Calculated properties

LDA run on monoclinic Li2O4S, (1 0 0) facet, 8.1 Å film finished: ionization energy = 7.4 eV
MS2 run on GeO4Si [Cmmm], (0 1 0) facet, 6.1 Å film finished: ionization energy = 8.2 eV
r²SCAN run on Al7GaS4Se2Te2, sheet finished: ionization energy = 5.6 eV
HSE06 run on PbZnTe2 (lead zinc telluride) [P6_3mc], sheet, 1 layer (remark: doubtful) finished: ionization energy = 5.9 eV
PBE+D3(BJ) run on corundum-type Ga2O3, (0001) facet, 4.5 Å film finished: ionization energy = 6.2 eV
HSE06 run on WMoSe4 (tungsten molybdenum selenide), sheet finished: ionization energy = 5.6 eV
HSE06@PBE run on AsIn2P [P3m1], (11-20) facet, 8.4 Å film finished: ionization energy = 5.6 eV
PBE0@PBE run on ferroelectric LiTaO3 [R3c], (11-20) surface, 10.3 Å film finished: ionization energy = 8.4 eV
GGA-PBEsol run on GeHfO4 [P2/c], (0 0 1) facet, 4.9 Å film finished: ionization energy = 5.8 eV
GGA-PBEsol run on TaIrTe4 (tantalum iridium telluride), Ta-site Nb (Nb_Ta) in a sheet, 25% Nb finished: ionization energy = 4.4 eV
LDA run on TiS3 (titanium sulfide) [P2_1/m], sheet, 2 layers finished: ionization energy = 5.6 eV
GGA-PBEsol run on NaNO2 [Imm2], (100) surface, 3.5 Å film finished: ionization energy = 5.8 eV
MS2 run on BN, (110) film, about 9 Å thick, with Al for the outermost B finished: ionization energy = 2.9 eV
GGA-PBE run on AsCsF6 [R-3], (11-20) facet, 11.1 Å film finished: ionization energy = 9.2 eV
GGA-PBEsol run on O4SiSn [Pmn2_1], (1 0 0) facet, 8.9 Å film finished: ionization energy = 6.4 eV
PBE+D3(BJ) run on Cd2SnO4 (cadmium tin oxide) [Pbam], (0 1 0) facet, 14.9 Å film finished: ionization energy = 5.8 eV
LDA+U run on Na2LiCo3O6 [C2/m], (100) surface, 18.9 Å film finished: ionization energy = 4.2 eV
WC run on wurtzite MgTe, (10-10) facet, 8.0 Å film finished: ionization energy = 5.9 eV
PBE0@PBE run on AlN (aluminum nitride) [Fm-3m], (0 0 1) facet, 10.1 Å film finished: ionization energy = 6.0 eV; vs experimental value: AlN (P63mc): ionisation energy 9.5 eV (air-exposed epitaxial film, unchanged after sputter and anneal, synchrotron ARUPS)
LAK run on Li4NF [I41/a], (001) surface, 7.4 Å film finished: ionization energy = 2.6 eV
optB88-vdW run on NaYS2 (sodium yttrium sulfide) [R-3m], (11-20) facet, 8.0 Å film finished: ionization energy = 5.3 eV
LDA run on Ga4AlAs5 (gallium aluminum arsenide) [Cm], (0 1 0) facet, 4.0 Å film finished: ionization energy = 5.5 eV
HSE06@PBE run on YNbO4 (yttrium niobium oxide) [P2/c], (0 0 1) facet, 10.5 Å film finished: ionization energy = 8.4 eV
HSE06@PBE run on MoW2S6 (molybdenum tungsten sulfide) [Cm], sheet, 1 layer finished: ionization energy = 6.0 eV
GGA-PBE run on BrClCu2 [Pmc2_1], (0 1 0) facet, 6.6 Å film finished: ionization energy = 4.5 eV
optB88-vdW run on monoclinic GaTe, sheet, 2 layers finished: ionization energy = 4.5 eV; vs experimental value: GaTe (C2/m): ionisation energy 4.95 eV
r²SCAN run on HfTiO4 (hafnium titanium oxide) [P2_12_12], (0 1 0) facet, 10.1 Å film finished: ionization energy = 7.0 eV
RPBE run on zircon-type O4SiZr, (1 1 0) facet, 4.7 Å film finished: ionization energy = 7.6 eV
PBE+D3 run on beta-GaSe, sheet, 1 layer finished: ionization energy = 5.8 eV; vs experimental value: GaSe (P-6m2): ionisation energy 5.4 eV (ultraviolet photoemission in ultrahigh vacuum)
r²SCAN run on 4H diamond (C) [P63/mmc], (0001) surface, 4.1 Å film, hydrogen-capped finished: ionization energy = 4.1 eV
HSE06@PBE run on WMoS4 (tungsten molybdenum sulfide) [Cm], sheet, 1 layer finished: ionization energy = 6.0 eV
HSE06@PBE run on Nb2CO2Se [P21], (100) surface, 16.3 Å film finished: ionization energy = 6.7 eV